Calculated properties

* AlNb<sub>2</sub>C MAX phase (space group No. 194): DFT (r2SCAN) rigidity modulus 120 GPa, Young's modulus of elasticity 296 GPa; vs measured: shear modulus 117 GPa (polycrystal, ultrasonic speeds of sound), Young's modulus 294 GPa (polycrystal)
* triclinic NbBr<sub>4</sub>Cl (space group No. 2): r²SCAN+rVV10 rigidity modulus 7 GPa, Young's modulus of elasticity 18 GPa
* Zr2Co2Al (space group Immm): DFT (r2SCAN) rigidity modulus 50 GPa, Young's modulus of elasticity 135 GPa
* hexagonal Sn<sub>3</sub>GaZr<sub>5</sub> (space group No. 193): DFT (r2SCAN) rigidity modulus 75 GPa, Young's modulus of elasticity 186 GPa
* tetragonal MnRb<sub>3</sub>Br<sub>5</sub> (space group No. 140): DFT (r2SCAN) rigidity modulus 7 GPa, Young's modulus of elasticity 18 GPa
* ZnK2Te2 (space group Ibam): r²SCAN+rVV10 rigidity modulus 9 GPa, Young's modulus of elasticity 24 GPa
* tetragonal Ga<sub>2</sub>Zr<sub>2</sub>Sc (space group No. 127): DFT (r2SCAN) rigidity modulus 68 GPa, Young's modulus of elasticity 168 GPa
* cubic Au<sub>16</sub>WY<sub>15</sub> (space group No. 225): DFT (r2SCAN) rigidity modulus 32 GPa, Young's modulus of elasticity 86 GPa
* monoclinic FePS (space group No. 14): DFT (r2SCAN) rigidity modulus 150 GPa, Young's modulus of elasticity 349 GPa
* monoclinic FeBi<sub>7</sub>Sb<sub>24</sub>Se<sub>48</sub> (space group No. 8): r²SCAN+rVV10 rigidity modulus 9 GPa, Young's modulus of elasticity 26 GPa
* trigonal Ti<sub>3</sub>NiZnMgO<sub>9</sub> (space group No. 143): r²SCAN+U rigidity modulus 82 GPa, Young's modulus of elasticity 214 GPa
* orthorhombic Ti<sub>2</sub>Ge<sub>3</sub>Si (space group No. 51): DFT (r2SCAN) rigidity modulus 88 GPa, Young's modulus of elasticity 211 GPa
* Ga3CuPr2 (space group P6/mmm): DFT (r2SCAN) rigidity modulus 43 GPa, Young's modulus of elasticity 107 GPa
* tetragonal In<sub>3</sub>AuZr<sub>4</sub> (space group No. 123): DFT (r2SCAN) rigidity modulus 53 GPa, Young's modulus of elasticity 136 GPa
* hexagonal SnKAs (space group No. 186): DFT (r2SCAN) rigidity modulus 19 GPa, Young's modulus of elasticity 46 GPa
* tetragonal SnHgTl<sub>2</sub>Te<sub>4</sub> (space group No. 121): r²SCAN+rVV10 rigidity modulus 15 GPa, Young's modulus of elasticity 37 GPa
* orthorhombic ZrGeTe<sub>4</sub> (space group No. 36): r²SCAN+D4 rigidity modulus 18 GPa, Young's modulus of elasticity 44 GPa
* orthorhombic NiLaLi (space group No. 63): DFT (r2SCAN) rigidity modulus 13 GPa, Young's modulus of elasticity 33 GPa
* tetragonal FeTi<sub>3</sub>As<sub>2</sub> (space group No. 115): DFT (r2SCAN) rigidity modulus 61 GPa, Young's modulus of elasticity 160 GPa
* cubic Bi<sub>3</sub>Sc<sub>4</sub> (space group No. 220): DFT (r2SCAN) rigidity modulus 33 GPa, Young's modulus of elasticity 85 GPa
* tetragonal RhAl<sub>8</sub>Cd<sub>15</sub>Ag<sub>8</sub>O<sub>32</sub> (space group No. 82): DFT (r2SCAN) rigidity modulus 20 GPa, Young's modulus of elasticity 57 GPa
* triclinic V<sub>2</sub>PdO<sub>6</sub> (space group No. 2): DFT (r2SCAN) rigidity modulus 41 GPa, Young's modulus of elasticity 103 GPa
* Ca15Cu16FeO32 (space group I4/mmm): r²SCAN+U rigidity modulus 63 GPa, Young's modulus of elasticity 165 GPa
* rhombohedral ZnHfB<sub>2</sub>O<sub>6</sub> (space group No. 148): r²SCAN+rVV10 rigidity modulus 77 GPa, Young's modulus of elasticity 202 GPa